Relaxed structures from a DFT study of W on B's site in BAs (F-43m)

They can include metastable forms and reference structures, such as a clean host or a free molecule. Learned potentials proposed many of the starting structures, and made any amorphous part.

A periodic cell (As27B26W, net moment 1 μB), relaxed in DD-RSH-CAM with forces of up to 0.10 eV/Å left:
54
Lattice="-7.1767 0 7.1767 0 7.1767 7.1767 -7.1767 7.1767 0" pbc="T T T"
B -2.411 4.774 2.402
B -4.785 7.178 2.414
B -7.185 9.577 2.413
As -3.61 3.572 3.581
As -6.001 5.977 3.576
As -8.382 8.36 3.574
B -2.376 2.399 4.76
B -9.588 4.778 4.816
B -4.784 4.803 4.762
B -7.191 7.169 4.792
B -2.431 7.156 4.798
B -4.802 9.563 4.804
B -7.204 11.945 4.81
W -6.018 1.161 6.004
As -5.944 3.726 6.019
As -8.387 5.978 5.991
As -3.607 5.961 5.984
As -10.633 8.413 6.015
As -5.999 8.362 5.985
As -8.399 10.754 5.983
B -7.211 4.792 7.211
B -9.569 7.154 7.215
B -4.806 7.164 7.186
B -11.895 9.648 7.198
B -7.196 9.556 7.187
B -2.423 9.565 7.186
B -4.801 11.944 7.189
B -9.582 11.953 7.186
As -8.348 13.163 8.324
As -8.392 3.569 8.374
As -10.793 5.973 8.376
As -6.003 5.97 8.382
As -8.395 8.364 8.385
As -3.599 8.359 8.372
As -10.754 10.785 8.442
As -5.999 10.757 8.376
As -13.197 8.341 8.454
B -4.788 9.569 9.541
B -7.232 7.132 9.554
B -9.572 9.553 9.611
B -11.992 11.968 9.608
B -7.197 11.956 9.569
B -9.57 14.34 9.559
As -6.017 8.353 10.596
As -8.402 5.963 10.787
As -10.779 8.362 10.79
As -13.18 10.765 10.794
As -8.38 10.776 10.782
As -10.77 13.156 10.78
B -4.824 7.179 11.906
B -7.245 9.511 11.917
As -10.788 10.758 13.174
As -8.502 8.269 13.251
As -13.323 13.05 13.319

A periodic cell (As27B26W, charge -1), relaxed in DD-RSH-CAM with forces of up to 0.15 eV/Å left:
54
Lattice="-7.1767 0 7.1767 0 7.1767 7.1767 -7.1767 7.1767 0" pbc="T T T"
B -2.404 4.768 2.407
B -4.778 7.177 2.42
B -7.177 9.564 2.415
As -3.607 3.573 3.587
As -5.993 5.973 3.581
As -8.389 8.364 3.581
B -2.378 2.4 4.775
B -4.78 4.807 4.771
B -7.191 7.168 4.795
B -2.411 7.161 4.813
B -4.795 9.557 4.805
B -7.191 11.936 4.805
W -6.032 1.156 6.004
As -5.971 3.733 5.995
As -8.388 5.97 5.994
As -3.6 5.962 5.984
As -10.629 8.388 6.004
As -5.996 8.361 5.989
As -8.398 10.76 5.986
B -7.21 4.797 7.215
B -9.562 7.146 7.215
B -4.802 7.165 7.192
B -11.914 9.619 7.193
B -7.194 9.557 7.191
B -2.413 9.554 7.181
B -4.79 11.938 7.18
B -9.584 11.954 7.196
As -8.366 13.197 8.321
As -8.383 3.562 8.375
As -10.786 5.968 8.379
As -6.001 5.968 8.388
As -8.391 8.358 8.386
As -3.601 8.37 8.38
As -10.771 10.764 8.424
As -5.995 10.765 8.376
As -13.233 8.288 8.461
B -7.225 7.137 9.563
B -9.575 9.548 9.607
B -4.79 9.572 9.552
B -11.986 11.957 9.607
B -7.203 11.967 9.566
B -9.581 14.34 9.571
As -6.007 8.348 10.611
As -8.392 5.963 10.792
As -10.767 8.353 10.793
As -13.179 10.753 10.788
As -8.371 10.758 10.778
As -10.776 13.161 10.78
B -4.816 7.147 11.931
B -7.175 9.572 11.935
B -9.582 11.948 11.983
As -10.771 10.749 13.173
As -8.486 8.188 13.333
As -13.272 13.045 13.263

A periodic cell (As27B26W, charge -2, net moment 1 μB), relaxed in DD-RSH-CAM with forces of up to 0.14 eV/Å left:
54
Lattice="-7.1767 0 7.1767 0 7.1767 7.1767 -7.1767 7.1767 0" pbc="T T T"
B -2.413 4.764 2.389
B -4.793 7.177 2.411
B -7.179 9.561 2.412
As -3.612 3.566 3.587
As -5.991 5.97 3.587
As -8.386 8.365 3.587
B -2.383 2.407 4.788
B -9.581 4.775 4.816
B -4.772 4.796 4.788
B -2.434 7.137 4.801
B -7.187 7.169 4.8
B -4.799 9.557 4.807
B -7.214 11.921 4.801
W -6.011 1.177 5.96
As -8.383 5.971 5.998
As -3.593 5.951 5.997
As -5.995 8.361 5.999
As -10.67 8.469 6.043
As -8.404 10.765 5.997
As -5.875 3.688 6.055
B -7.186 4.773 7.198
B -9.582 7.17 7.198
B -4.799 7.158 7.196
B -7.198 9.559 7.196
B -2.422 9.551 7.178
B -4.8 11.932 7.176
B -9.549 11.983 7.236
B -11.856 9.676 7.288
As -8.306 13.234 8.341
As -8.383 3.554 8.365
As -10.799 5.973 8.365
As -5.999 5.954 8.386
As -13.145 8.39 8.439
As -8.401 8.358 8.387
As -3.589 8.355 8.387
As -6.001 10.769 8.385
As -10.711 10.815 8.464
B -7.234 7.119 9.544
B -9.559 9.562 9.629
B -4.799 9.558 9.553
B -11.969 11.971 9.627
B -7.209 11.968 9.584
B -9.568 14.325 9.588
As -6.032 8.328 10.607
As -8.405 5.948 10.775
As -10.773 8.348 10.788
As -13.183 10.758 10.787
As -8.353 10.761 10.796
As -10.773 13.18 10.796
B -4.929 7.015 11.902
B -7.353 9.416 11.89
As -8.503 8.291 13.184
As -10.777 10.752 13.181
As -13.234 13.027 13.179

A periodic cell (As27B26W, charge +3, net moment 2 μB), relaxed in DD-RSH-CAM with forces of up to 0.18 eV/Å left:
54
Lattice="-7.1767 0 7.1767 0 7.1767 7.1767 -7.1767 7.1767 0" pbc="T T T"
B -2.389 2.422 0.034
B -4.755 4.78 0.026
B -2.409 0.026 2.422
B -4.779 2.401 2.402
B -7.155 4.766 2.422
As -3.584 3.598 3.58
As -5.983 6.005 3.587
As -8.352 8.377 3.591
B -4.798 4.782 4.747
B -7.132 2.431 4.804
B -2.404 2.384 4.752
B -9.552 4.799 4.804
B -11.921 7.22 4.797
B -7.166 7.191 4.793
B -4.767 9.584 4.826
As -5.958 3.628 5.987
As -8.357 5.999 5.993
As -3.729 5.965 6.011
W -1.127 6.055 6.02
As -10.735 8.393 5.988
As -5.974 8.379 5.995
As -8.391 10.625 6.008
B -4.766 2.417 7.143
B -7.16 4.811 7.184
B -9.547 7.194 7.183
B -4.789 7.219 7.22
B -7.139 9.564 7.218
B -9.634 11.903 7.184
As -8.351 3.613 8.377
As -10.754 6.004 8.368
As -5.967 5.995 8.385
As -13.126 8.436 8.388
As -8.361 8.382 8.384
As -3.573 8.391 8.391
As -5.966 10.78 8.387
As -10.781 10.748 8.459
As -8.394 13.138 8.518
B -9.591 4.773 9.531
B -7.175 2.409 9.57
B -4.781 4.824 9.601
B -11.964 7.18 9.554
B -7.127 7.225 9.556
B -9.53 9.569 9.6
As -8.363 5.984 10.597
As -10.778 8.414 10.773
As -5.963 8.391 10.794
As -13.115 10.752 10.776
As -8.361 10.773 10.807
As -10.754 13.168 10.804
B -7.164 4.782 11.906
B -9.577 7.169 11.903
As -10.738 10.785 13.181
As -13.015 13.244 13.248
As -8.251 8.514 13.29

A periodic cell (As27B26W, charge +3), relaxed in DD-RSH-CAM with forces of up to 0.18 eV/Å left:
54
Lattice="-7.1767 0 7.1767 0 7.1767 7.1767 -7.1767 7.1767 0" pbc="T T T"
B -2.389 2.414 0.044
B -4.762 4.776 0.035
B -2.391 0.038 2.427
B -4.787 2.391 2.416
B -7.145 4.783 2.426
B -2.431 4.758 2.357
As -3.592 3.59 3.588
As -5.97 6.011 3.594
As -8.345 8.391 3.599
B -7.144 2.424 4.803
B -2.418 2.368 4.761
B -9.551 4.8 4.809
B -4.813 4.769 4.757
B -11.931 7.205 4.794
B -7.164 7.192 4.801
B -4.761 9.587 4.834
As -5.969 3.613 5.996
As -8.356 5.999 5.989
As -3.74 5.977 5.987
W -1.134 6.047 6.028
As -10.75 8.381 5.997
As -5.97 8.384 5.99
As -8.381 10.614 5.986
B -4.765 2.416 7.168
B -7.167 4.805 7.189
B -2.421 4.774 7.17
B -9.554 7.186 7.186
B -4.793 7.219 7.227
B -7.14 9.562 7.226
As -8.347 3.609 8.383
As -10.758 6.008 8.371
As -5.969 5.996 8.377
As -13.141 8.417 8.392
As -8.362 8.381 8.377
As -3.576 8.392 8.396
As -10.766 10.761 8.434
As -5.965 10.776 8.395
As -8.325 13.206 8.514
B -4.766 4.835 9.588
B -11.95 7.184 9.577
B -7.148 7.206 9.559
B -14.345 9.596 9.591
B -9.52 9.584 9.591
As -8.375 5.975 10.594
As -10.768 8.428 10.763
As -5.977 8.378 10.79
As -13.097 10.764 10.768
As -8.357 10.787 10.793
As -10.737 13.171 10.788
B -7.198 4.767 11.892
B -9.588 7.15 11.903
As -10.731 10.788 13.178
As -13.022 13.219 13.229
As -8.274 8.508 13.267

A periodic cell (As27B26W, charge -3), relaxed in DD-RSH-CAM with forces of up to 0.19 eV/Å left:
54
Lattice="-7.1767 0 7.1767 0 7.1767 7.1767 -7.1767 7.1767 0" pbc="T T T"
B -2.413 4.768 2.405
B -4.799 7.17 2.426
B -7.183 9.554 2.423
As -3.614 3.565 3.596
As -5.998 5.962 3.585
As -8.392 8.359 3.585
B -4.786 4.793 4.792
B -7.191 7.164 4.804
B -2.425 7.162 4.806
B -9.566 9.568 4.792
B -4.8 9.557 4.807
B -7.2 11.923 4.801
W -6.006 1.161 5.99
As -5.981 3.691 5.984
As -8.392 5.964 6.005
As -3.591 5.956 5.99
As -10.67 8.386 5.992
As -5.997 8.36 6
As -8.402 10.762 5.989
B -7.197 4.782 7.212
B -9.577 7.161 7.208
B -4.797 7.158 7.198
B -7.199 9.559 7.197
B -2.42 9.551 7.185
B -4.803 11.933 7.181
B -9.549 11.982 7.222
B -11.917 9.62 7.302
As -8.299 13.238 8.298
As -8.385 3.554 8.381
As -10.803 5.971 8.377
As -5.999 5.961 8.395
As -8.396 8.355 8.392
As -3.589 8.357 8.39
As -10.734 10.799 8.391
As -5.999 10.768 8.388
As -13.119 8.412 8.475
B -7.217 7.141 9.57
B -9.582 9.561 9.602
B -4.799 9.556 9.561
B -11.966 11.954 9.603
B -7.223 11.971 9.572
B -9.56 14.312 9.574
As -6.012 8.339 10.653
As -8.397 5.96 10.785
As -10.777 8.346 10.782
As -13.185 10.755 10.778
As -8.364 10.752 10.776
As -10.77 13.17 10.777
B -12.023 14.211 11.929
B -7.301 9.536 11.955
B -9.581 11.946 11.981
As -8.486 8.322 13.184
As -10.775 10.754 13.181
As -13.207 13.035 13.164

A periodic cell (As27B26W, charge -1, net moment 2 μB), relaxed in DD-RSH-CAM with forces of up to 0.35 eV/Å left:
54
Lattice="-7.1767 0 7.1767 0 7.1767 7.1767 -7.1767 7.1767 0" pbc="T T T"
B -2.413 4.763 2.404
B -4.788 7.174 2.419
B -7.181 9.564 2.419
As -3.615 3.561 3.591
As -6.002 5.973 3.577
As -8.383 8.352 3.578
B -9.585 4.772 4.818
B -4.789 4.797 4.774
B -2.428 7.15 4.804
B -7.19 7.165 4.8
B -9.556 9.566 4.774
B -4.798 9.557 4.808
B -7.204 11.927 4.804
W -6.003 1.172 5.995
As -5.951 3.699 6.016
As -8.386 5.97 6
As -3.601 5.954 5.991
As -10.653 8.407 6.021
As -5.997 8.359 5.994
As -8.402 10.756 5.991
B -7.2 4.781 7.214
B -9.573 7.156 7.216
B -4.803 7.158 7.193
B -2.418 9.55 7.189
B -7.198 9.555 7.193
B -4.801 11.936 7.187
B -9.564 11.97 7.209
B -11.887 9.638 7.264
As -8.327 13.211 8.306
As -8.387 3.556 8.379
As -10.795 5.967 8.379
As -5.999 5.962 8.391
As -8.395 8.358 8.391
As -3.594 8.352 8.383
As -10.732 10.802 8.424
As -6.003 10.764 8.381
As -13.142 8.389 8.458
B -4.796 9.559 9.546
B -7.226 7.132 9.561
B -9.573 9.559 9.613
B -11.975 11.96 9.612
B -7.212 11.97 9.564
B -9.565 14.322 9.568
As -6.017 8.344 10.624
As -8.402 5.954 10.785
As -10.773 8.352 10.789
As -13.181 10.757 10.789
As -8.372 10.775 10.78
As -10.762 13.161 10.782
B -4.846 7.085 11.919
B -7.276 9.512 11.918
As -8.488 8.282 13.225
As -10.779 10.75 13.183
As -13.245 13.043 13.221

A periodic cell (As27B26W, charge -1), relaxed in DD-RSH-CAM with forces of up to 0.22 eV/Å left:
54
Lattice="-7.1767 0 7.1767 0 7.1767 7.1767 -7.1767 7.1767 0" pbc="T T T"
B -7.188 4.775 2.423
B -2.408 4.766 2.389
B -9.583 7.166 2.429
B -4.8 7.167 2.404
B -7.189 9.55 2.405
As -3.603 3.573 3.584
As -5.983 5.966 3.601
As -8.388 8.37 3.603
B -2.376 2.416 4.781
B -9.583 4.773 4.814
B -4.758 4.802 4.779
B -2.43 7.145 4.789
B -7.184 7.169 4.803
B -4.797 9.556 4.801
B -7.203 11.929 4.791
W -6.007 1.175 5.995
As -5.883 3.716 6.036
As -8.385 5.971 5.992
As -3.587 5.963 5.996
As -5.991 8.363 5.996
As -10.64 8.46 6.033
As -8.39 10.769 5.996
B -7.193 4.781 7.197
B -9.573 7.163 7.202
B -4.796 7.163 7.198
B -7.19 9.56 7.197
B -2.425 9.557 7.177
B -11.85 9.684 7.186
B -4.791 11.929 7.173
B -9.549 11.982 7.219
As -8.384 3.558 8.36
As -10.792 5.969 8.361
As -6 5.959 8.381
As -13.275 8.255 8.434
As -8.395 8.359 8.383
As -3.592 8.361 8.387
As -5.99 10.763 8.385
As -8.315 13.219 8.405
As -10.738 10.791 8.475
B -7.235 7.12 9.545
B -9.56 9.551 9.624
B -4.792 9.563 9.562
B -11.984 11.97 9.621
As -6.029 8.333 10.601
As -8.401 5.951 10.772
As -10.781 8.35 10.779
As -13.181 10.748 10.779
As -8.361 10.761 10.796
As -10.784 13.166 10.801
B -4.897 7.085 11.917
B -7.302 9.454 11.914
As -8.505 8.298 13.19
As -10.777 10.751 13.175
As -13.261 13.028 13.222
